{"formula": "Cu₂CdSiSeS₃", "sg": "Cm, #8", "xc": "perturbation theory (r²SCAN)", "clamped-ion permittivity ε∞ used for AMSET transport calculations": 7.2}
{"formula": "AgGa(SeO4)2", "sg": "C2/m", "case": "(10-1) surface", "xc": "r2SCAN meta-GGA", "specific surface energy [J m-2]": 0.40}
{"formula": "bismuth scandium oxide (BiSc₂O₂)", "sg": "I4/mmm, #139", "case": "(102) slab", "xc": "r²SCAN+rVV10", "specific surface energy [J m-2]": 1.01}
{"formula": "barium vanadium oxide (Ba₃V₄O₁₃)", "sg": "C2/c, #15", "xc": "r²SCAN+U", "calculated minimum vertical gap between the valence and conduction bands [eV]": 3.46, "calculated band gap including spin-orbit coupling [eV]": 3.41}
{"formula": "A15 Zr3Au", "sg": "Pm-3n", "xc": "r2SCAN meta-GGA", "atomic volume [A^3/atom]": 20.9, "measured": "volume 20.64 Å³/atom (diffraction)"}
{"formula": "Pr₂C₂Te", "sg": "C2/c, #15", "xc": "Boltzmann equation in r²SCAN", "remark": "without scattering by electrons; metallic, and in good metals electrons carry most of the heat; the lattice part leaves out scattering by electrons, so may be too high", "highest-to-lowest directional ratio of lattice thermal conductivity κl at room temperature obtained by solving the BTE with r2SCAN force constants": 1.72, "worst-direction phonon thermal conductivity kph at room temperature (Boltzmann transport, r2SCAN) [W m-1 K-1]": 2.02, "isotropic average of the lattice thermal conductivity tensor at room temperature (Boltzmann transport, r2SCAN meta-GGA) [W m-1 K-1]": 2.60}
{"formula": "orthorhombic BaCu₂Se₂", "xc": "r2SCAN meta-GGA", "mass density [g/cm^3]": 6.47, "E_compound − E_competing phases [meV atom⁻¹]": 1, "cohesive energy (E_coh) [eV atom⁻¹]": 4.03}
{"formula": "iridium sulfide (Ir₂S₃)", "sg": "Pbcn, #60", "xc": "HSE06, with r²SCAN's spin-orbit correction", "calculated photodiode Eg [eV]": 1.74}